- C<sub>10</sub>H<sub>8</sub>Br<sub>2</sub>Fe (No. 4), at 3 GPa: HSE06+D3(BJ) V/N 9.8 Å3/atom [measured: C10H8Br2Fe (P21) at ambient pressure: volume 11.53 Å³/atom (100 K, diffraction)]
- CoAu3 (Pm-3m): DFT-HSE06 (remark: not the ground state) V/N 16.5 Å3/atom
- Al<sub>3</sub>N<sub>4</sub>Ti (No. 221): PET-OMat-S (machine-learned potential) V/N 8.8 Å3/atom
- Ga<sub>5</sub>Mn<sub>2</sub> (No. 127), -1.5% biaxial strain in the (001) plane: DFT-r2SCAN V/N 14.5 Å3/atom [measured: unstrained Ga5Mn2 (P4/mbm): volume 15.19 Å³/atom (293 K, diffraction)]
- Ga<sub>2</sub>MgRh<sub>2</sub>Y (No. 164): MACE-MPA-0 (machine-learned potential) V/N 18.1 Å3/atom
- BiLa<sub>2</sub>Te (No. 67): DFT-PBEsol V/N 34.0 Å3/atom
- As<sub>2</sub>BaZr (No. 194), +1% biaxial strain in the (10-10) plane: PET-MAD-S 1.6 (machine-learned potential) V/N 27.2 Å3/atom
- brownmillerite-type In<sub>2</sub>O<sub>5</sub>Sr<sub>2</sub>, +0.8% biaxial strain in the (100) plane: DFT-r2SCAN V/N 15.8 Å3/atom [measured: unstrained In2O5Sr2 (Ima2): volume 15.46 Å³/atom (diffraction)]
- C<sub>18</sub>H<sub>10</sub>Cl<sub>2</sub> (No. 2): CHGNet 0.3.0+D3(BJ) (machine-learned potential) (remark: doubtful: it relaxed to a cell whose proportions differ from the given one's by over 8%) V/N 10.5 Å3/atom [measured: volume 10.80 Å³/atom (293 K, diffraction)]
- AuIn<sub>4</sub>La<sub>12</sub>Pd (No. 189), -1.5% biaxial strain in the (0001) plane: DFT-HSE06 V/N 32.0 Å3/atom
- C5FeO5 (C2/c), at 1.5 GPa: HSE06+D3 V/N 14.2 Å3/atom [measured: C5FeO5 (C2/c) at ambient pressure: volume 16.01 Å³/atom (diffraction)]
- Lu2OS2 (P21/c), at 7.5 GPa: DFT-PBEsol V/N 16.6 Å3/atom
- AuCu<sub>2</sub>In<sub>2</sub>NiZr<sub>2</sub> (No. 115): optPBE-vdW V/N 17.4 Å3/atom
- Co<sub>8</sub>In<sub>3</sub>Mn<sub>4</sub>Zn (No. 221), -1% biaxial strain in the (110) plane: DFT-r2SCAN (remark: doubtful) V/N 12.9 Å3/atom
- Al<sub>2</sub>BGa<sub>2</sub>Sb<sub>5</sub> (No. 160): DFT-PBEsol V/N 26.7 Å3/atom
- Ni<sub>6</sub>Se<sub>7</sub>Te (No. 8): r²SCAN+rVV10 V/N 17.7 Å3/atom
- AlInPt (No. 129): PET-OMat-S (machine-learned potential) V/N 20.0 Å3/atom
- F (I4/m), at 2 GPa: PET-OMat-S+D3(BJ) (machine-learned potential) V/N 13.8 Å3/atom
- ScCrIr6 (P4/mmm): SevenNet-l3i5 (machine-learned potential) V/N 14.6 Å3/atom
- ScY<sub>5</sub>Zn<sub>6</sub> (No. 71): DFT-PBEsol V/N 21.2 Å3/atom
- C14 Laves phase Cr<sub>2</sub>Ti, at 9 GPa: PET-MAD-S 1.6 (machine-learned potential) V/N 12.7 Å3/atom [measured: Cr2Ti (P63/mmc) at ambient pressure: volume 14.05 Å³/atom (diffraction)]
- BiN<sub>9</sub> (No. 148): rev-vdW-DF2 V/N 13.9 Å3/atom
- Al<sub>3</sub>Ni<sub>2</sub>Ru (No. 164), +0.75% biaxial strain in the (11-20) plane: DFT-HSE06 V/N 12.4 Å3/atom
- Cu<sub>2</sub>HgS<sub>4</sub>Ti (No. 121), +2.25% uniaxial strain along [100]: WC V/N 20.0 Å3/atom
- In3Ga5As8 (R3m), R3m order with 38% unlike pairs: PET-OMAD-S (machine-learned potential) V/N 24.8 Å3/atom
- C<sub>16</sub>H<sub>4</sub>F<sub>6</sub>P<sub>2</sub>Se<sub>2</sub> (No. 2), at 6 GPa: r²SCAN+D3(BJ) (remark: doubtful: the cell isn't fully relaxed) V/N 10.3 Å3/atom
- Ba<sub>3</sub>PSb (No. 59): DFT-r2SCAN V/N 40.2 Å3/atom
- GaSeTe (No. 1): HISS V/N 27.9 Å3/atom
- Ag<sub>3</sub>Co<sub>2</sub>Ni (No. 156): EAM (force field) V/N 14.3 Å3/atom
- MgAgCd2Te4 (Ama2): DFT-r2SCAN V/N 33.9 Å3/atom
- Co<sub>4</sub>MoRu<sub>2</sub>W (No. 38): DFT-PBEsol V/N 12.1 Å3/atom
- sodium yttrium oxide (No. 194), at 10 GPa: PET-MAD-S 1.6 (machine-learned potential) V/N 12.7 Å3/atom [measured: NaYO2 (C2/c) at ambient pressure: volume 13.62 Å³/atom (diffraction)]